DFT results

compound & space group & case & functional & volume [A^3/atom] & experiment \\
\hline
ZrAl3-type InPd3 & - & -1.5% biaxial strain in the (110) plane & PET-OMAD-S (machine-learned potential) & 15 & - \\
CdS & P63mc & - & Stillinger-Weber (force field) & 25 & CdS (F-43m): volume = 24.81 Å³/atom (diffraction) \\
SC16 GaAs & - & +0.8% biaxial strain in the (001) plane & PET-OMat-S (machine-learned potential) & 22 & unstrained GaAs (F-43m): volume = 22.59 Å³/atom (diffraction) \\
RuIr3O8 & Immm & +3% uniaxial strain along [100] & HSE & 10 & - \\
In3ZnAsSe4 & P1 & P1 order with 39% unlike pairs & r²SCAN & 28 & - \\
Ti2LaKO6 & Amm2 & started as Amm2 & MACE-MPA-0 (machine-learned potential) & 12 & - \\
U3Si & I4/mmm & started as C2/m & GGA-PBEsol & 18 & U3Si (Pm-3m): volume = 20.52 Å³/atom (diffraction) \\
Mo2Y2C3 & C2/m & - & GGA-PBEsol & 14 & - \\
Ti3ZrHf4O4 & Cm & +0.8% biaxial strain in the (010) plane & MACE-MPA-0 (machine-learned potential) & 14 & - \\
PtFeHf2Sb2 & I-42d & +1.2% biaxial strain in the (001) plane & r²SCAN & 20 & - \\
AlCo6 & R-3 & at 6 GPa & SevenNet-l3i5 (machine-learned potential) & 11 & - \\
WNb11 & Immm & at 20 GPa & HSE & 16 & - \\
ZnSe & - & - & WC & 22 & volume = 22.55 Å³/atom (diffraction) \\
CuFe4Sc5 & P4/mmm & - & SevenNet-0 (machine-learned potential) & 16 & - \\
SnAlCuSe4 & I-4 & - & r²SCAN & 25 & - \\
W3Sn & Pm-3n & - & MACE-MPA-0 (machine-learned potential) & 17 & - \\